DFT results

GW (G0W0@PBE) gives beta-SrCN₂ a calculated smallest direct gap of 5.932 eV. DFT-PBEsol gives hexagonal ordered BiIn₀.₅Ga₀.₅O₃ [P-6m2, #187] (at p = 1.5 GPa) a calculated smallest direct gap of 1.913 eV. HSEsol predicts that trigonal ordered Sc₀.₅Ga₀.₅N [P3m1, #156] (at p = 5 GPa) has a calculated smallest direct gap of 3.627 eV. DFT (LDA) gives orthorhombic TlAg₂I₃ [Cmcm, #63] (lattice fixed to that of CsAg₂I₃) a calculated smallest direct gap of 2.143 eV. Experiment gives unstrained SiO2 (P42/mnm) an optical gap of 8.75 eV (single crystal, 290 K, optical absorption threshold). WC predicts that SiO2 [P6222] (-1.2% biaxial strain in the (10-10) plane) has a calculated smallest direct gap of 6.239 eV. hybrid DFT (HSE06) predicts that trigonal In₄ScAlAs₅N [P3m1, #156] has a calculated smallest direct gap of 0.209 eV. As measured, InN (wurtzite, P63mc) has a band gap of 0.7 eV (298 K, approximate). DFT (LDA) predicts that rocksalt InN has a calculated smallest direct gap of 1.027 eV. In experiments on GaP (P63mc), the band gap is 2.19 eV (nanostructure, film, 10 K, photoluminescence excitation). DFT (r2SCAN) gives wurtzite GaP [P63mc] a calculated smallest direct gap of 1.735 eV. DFT-PBE gives an atomically thin sheet of ordered W₀.₅Mo₀.₅O₃ a calculated smallest direct gap of 2.270 eV. Experiment gives unstrained SiC (3C, F-43m) a smallest direct gap of 6.0 eV (298 K). PBE+D3(BJ) predicts that 4H-SiC [P6₃mc, #186] (biaxially strained by -0.5% in the (10-10) plane) has a calculated smallest direct gap of 3.342 eV. Measurements on BaTiO3 (P4mm) find a smallest direct gap of 3.13 eV (tetragonal, single crystal, 298 K, from k^2 extrapolation, optical absorption edge). B3LYP predicts that tetragonal BaTiO3 [P4mm] has a calculated smallest direct gap of 4.083 eV. hybrid DFT (HSE06) gives cubic Cs₂TlGaF₆ [Fm-3m, #225] a calculated smallest direct gap of 6.419 eV. DFT (r2SCAN) gives orthorhombic ZnSc₂S₂Se₂ [Cmm2, #35] (lattice fixed to that of ZnAl₂S₂Se₂) a calculated smallest direct gap of 2.150 eV. When BaSrTi2O6 (alloy, Pm-3m) is measured, the smallest direct gap is 3.96 eV (film, optical transmittance). hybrid DFT (HSE06) gives BaSrTi2O6 [I4mm] a calculated smallest direct gap of 3.244 eV. LAK predicts that monoclinic MgHfSi₂O₇ [C2, #5] has a calculated smallest direct gap of 5.529 eV. Experimentally, unstrained InPS4 (I-4) has a band gap of 3.44 eV. DFT-PBE predicts that tetragonal InPS₄ [I-4, #82] (ε = +3% along [100], all other strain components zero) has a calculated smallest direct gap of 2.395 eV. In experiments on CsPbBrCl2 (alloy, Pnma), the band gap is 2.88 eV. GW (G0W0@LDA) gives CsPbBrCl2 [P4/mmm] a calculated smallest direct gap of 2.785 eV. HSE06@PBE predicts that GeHf5N8 [I-4] has a calculated smallest direct gap of 3.151 eV. PBE0 gives PbCl2-type BaI₂ (ε_[100] = +2.25%, uniaxial) a calculated smallest direct gap of 5.114 eV. HSEsol predicts that trigonal CdSiN₂ [P3m1, #156] (lattice fixed to that of ZnSiN₂) has a calculated smallest direct gap of 1.264 eV. SCAN gives monoclinic ordered Mg₀.₁₂₅Zn₀.₈₇₅Te [Pm, #6] a calculated smallest direct gap of 1.696 eV. HSE06@PBE gives Bi2OSe2 [P4/nmm] a calculated smallest direct gap of 0.996 eV. DFT-PBE predicts that trigonal ordered MgPb₂S₂.₅Se₀.₅ [P3m1, #156] (lattice fixed to that of Mg₂Hg₄S₅Se) has a calculated smallest direct gap of 1.056 eV. r2SCAN+D4 gives rhombohedral ordered AlP₀.₅As₀.₅ [R3m, #160] (biaxially strained by -0.75% in the (0001) plane) a calculated smallest direct gap of 2.604 eV. DFT (r2SCAN) gives rhombohedral Li₂HCl [R-3m, #166] a calculated smallest direct gap of 4.655 eV. DFT-PBE gives hexagonal YAlO3 [P63/mmc] (+1.5% biaxial strain in the (11-20) plane) a calculated smallest direct gap of 3.789 eV. PBE+D3 gives hexagonal Cs₆AuCuO₂ [P-6m2, #187] (biaxially strained by +1% in the (0001) plane) a calculated smallest direct gap of 1.510 eV. HSE06@PBE gives rhombohedral Li₇NbO₆ [R3, #146] (biaxially strained by +1% in the (0001) plane) a calculated smallest direct gap of 6.074 eV. GFN1-xTB (tight binding) predicts that orthorhombic B₃NP₂ [Imm2, #44] (+3% equibiaxial strain in (100), other strain components zero) has a calculated smallest direct gap of 2.085 eV. GW (G0W0@PBEsol) predicts that thortveitite-type Mg2As2O7 [C2/m] has a calculated smallest direct gap of 5.855 eV. GW (G0W0@PBE) predicts that tetragonal KLaSn₂O₆ [P4/mmm, #123] (biaxially strained by +2% in the (110) plane) has a calculated smallest direct gap of 2.491 eV. GW (G0W0@PBE) gives orthorhombic GaNbO₄ [Cmmm, #65] (biaxially strained by +1.5% in the (001) plane) a calculated smallest direct gap of 2.724 eV.